DFT results

Experimentally, unstrained ZrO2 (tetragonal, P42/nmc) has a band gap of 5.8 eV. t-zirconium oxide (biaxial ε∥ = -3.6%, (001) plane) was studied in r2SCAN, where its calculated bandgap equals 4.98 eV.
Within LDA, TlGaS2 (thallium thiogallate) in No. 187 (remark: doubtful: the gap is so narrow that the bands may be inverted) is found to have a conduction-band effective mass of 0.06 m_0.
Within PBEsol, Na2HgGeO4 in No. 25 is found to have a maximum distance from Na to its first-shell neighbors of 2.392 Å.
Within MACE-MPA-0 (machine-learned potential), cristobalite-type boron orthophosphate in No. 82 is found to have a frequency of the lowest Γ-point optical mode (negative values denote imaginary frequencies) of 207.5 cm⁻¹.
In experiments on GeO2 (P42/mnm), the electronic permittivity is 4.4 (along c). In experiments on GeO2 (amorphous), the refractive index is 1.607 (at 589 nm). GeO2 (germanium oxide) in No. 62 was studied in PBE, where its frequency of the lowest Γ-point optical mode (negative values denote imaginary frequencies) equals 90.40 cm⁻¹, its mean electronic dielectric constant ε∞ equals 3.499 and its n_avg (long-wavelength limit, mean over directions) equals 1.871.
BaSrCoNiO5 in No. 47 (2 GPa) was studied in PBE+U, where its V/N equals 12.8 Å³ per atom.
Experimentally, unstrained ZnO (wurtzite, P63mc) has a band gap of 3.2 eV. Within PBE+D3(BJ), rock-salt zinc monoxide in No. 225 (ε_biax = +4.5% in the (001) plane, all other strains zero) is found to have a calculated lowest direct band-gap energy E_dir of 1.492 eV.
Within PET-OMat-S (machine-learned potential), In2CN in No. 166 is found to have an E_f of 0.88 eV per atom.
TlZnLaMoO6 in No. 216 was studied in PET-OMat-S (machine-learned potential), where its V/N equals 13.1 Å³ per atom.
Within PBE+U, EuGa2P2 in No. 10 is found to have a maximum local spin moment of 6.730 μ_B.
AlBNP in No. 156 (5 GPa) was studied in PBE (remark: without LO-TO splitting), where its highest-frequency Γ mode without LO–TO splitting equals 854 cm⁻¹.
SrSn3 in No. 221 (in the SrPb3 lattice) was studied in PBE (remark: doubtful), where its average DOS within approximately ±0.2 eV of the Fermi level equals 0.450 states/eV per atom and its mean magnitude of the group velocity on the Fermi surface equals 4.400 10⁵ m/s.
Within PBEsol, SiSn in Cm is found to have a calculated bandgap of 0.00 eV.
Within PBEsol, HfTaN2 in P-6m2 (at 8 GPa) (remark: without LO-TO splitting) is found to have a highest-frequency Γ mode without LO–TO splitting of 692 cm⁻¹.
In experiments on unstrained TiO2 (anatase, I41/amd), the hole mass is 0.8 m_e (298 K). Within PBEsol, TiO2 in P3221 (-0.75% biaxial strain in the (0001) plane) (remark: doubtful) is found to have a directionally averaged hole effective mass (harmonic mean) of 1.675 m_0.
Within PBEsol, TiNbAl6 in No. 12 (biaxial ε∥ = -2.4%, (100) plane) is found to have an average DOS within approximately ±0.2 eV of the Fermi level of 0.295 states/eV per atom, a total energy per atom referenced to zero strain of 18.76 meV per atom and an average in-plane stress (σxx + σyy)/2 (tensile > 0) of -8.254 GPa.
Within GFN1-xTB (tight binding), B2NP in No. 187 (remark: doubtful: it relaxed to a cell whose proportions differ from the given one's by over 8%) is found to have a frequency of the lowest Γ-point optical mode (negative values denote imaginary frequencies) of -472.3 cm⁻¹.
Sr4HgSnS6 in No. 164 was studied in PBE, where its calculated lowest direct band-gap energy E_dir equals 1.316 eV.
In experiments on HgO (P3121), the formation enthalpy is -89.54 kJ/mol (red hexagonal). hexagonal mercury oxide in No. 152 was studied in revPBE+D3(BJ), where its E_f equals -0.27 eV per atom.
CsPbSnCl5 in No. 69 was studied in LDA, where its directionally averaged hole effective mass (harmonic mean) equals 1.402 m_0, its GH equals 13.80 GPa, its aggregate Young's modulus Y (VRH) equals 34.86 GPa, its ν (Hill average) equals 0.263 and its isotropic aggregate VP equals 2.989 km/s.
Within revPBE+D3(BJ), a 2D form of AgP2BiSe6 (-1.5% equibiaxial in-plane strain) is found to have a conduction-band effective mass of 0.21 m_0.
K2NiF4-type dipotassium manganese tetrafluoride was studied in SevenNet-l3i5+D3(BJ) (machine-learned potential), where its V/N equals 16.9 Å³ per atom.
LaTaO4 (lanthanum orthotantalate) in No. 115 was studied in PBEsol, where its E_f equals -2.98 eV per atom.
Within HSE06@PBE, a 2D form of ordered W0.5Mo0.5Te2 (uniaxial ΔL/L0 = +1.5% along the in-plane direction orthogonal to a shortest lattice vector) is found to have a calculated lowest direct band-gap energy E_dir of 1.620 eV.
Cu2ScGaO4 in No. 164 was studied in PBE0, where its calculated bandgap equals 2.63 eV.
TiTaNb2Ru4 in No. 38 was studied in MACE-MPA-0 (machine-learned potential), where its GH equals 77.16 GPa, its aggregate Young's modulus Y (VRH) equals 206.9 GPa, its ν (Hill average) equals 0.341, its isotropic aggregate VP equals 5.441 km/s, its transverse acoustic velocity vT in polycrystalline form equals 2.675 km/s and its Debye temperature derived from elastic moduli equals 356.7 K.
Within PBE, Zn2SSe in R-3m is found to have a V/N of 17.9 Å³ per atom.
Within MS2, ordered Si2.5Ge0.5C2 in No. 160 (remark: doubtful) is found to have an average DOS within approximately ±0.2 eV of the Fermi level of 0.181 states/eV per atom.
VZrTi2Si8 in No. 38 was studied in PET-MAD-S 1.6 (machine-learned potential), where its V/N equals 14.4 Å³ per atom.
ordered Ge0.6Si0.4 in No. 160 (ε_biax = +3% in the (100) plane, all other strains zero) was studied in PBEsol, where its average in-plane stress (σxx + σyy)/2 (tensile > 0) equals 5.145 GPa.
Within r2SCAN, SnSi3 in P3m1 is found to have a frequency of the lowest Γ-point optical mode (negative values denote imaginary frequencies) of 74.57 cm⁻¹.
Ni3Au3InSn in Pmm2 was studied in PBEsol, where its E_f equals 0.15 eV per atom.